Benchmark for YAuIn (P-62m)

Lattice constant a. Calculations give 7.674 Å with r2SCAN and 7.732 Å with PBE. In the lab it is 7.684 Å (Fe2P type, sample contained a second phase, X-ray powder diffraction), 7.69 Å (Fe2P type, X-ray powder diffraction) and 7.691 Å (Fe2P type, X-ray powder diffraction).

Lattice constant c. Calculations give 4.04 Å with PBE and 4.025 Å with r2SCAN. Experiment gives 3.92 Å (Fe2P type, X-ray powder diffraction) and 3.907 Å (Fe2P type, X-ray powder diffraction).

Volume. Calculations give 22.36 Å³/atom with r²SCAN+rVV10+SOC, 22.18 Å³/atom with PBEsol, 23.2 Å³/atom with PET-OMat-S (machine-learned potential), 22.24 Å³/atom with OFR2, 22.29 Å³/atom with WC, 22.78 Å³/atom with r2SCAN, 22.14 Å³/atom with PET-OMAD-S (machine-learned potential), 22.17 Å³/atom with AM05, 23.22 Å³/atom with PBE, 22.84 Å³/atom with PET-MAD-S 1.6 (machine-learned potential) and 22.87 Å³/atom with HSE06. Experiment gives 22.24 Å³/atom (diffraction).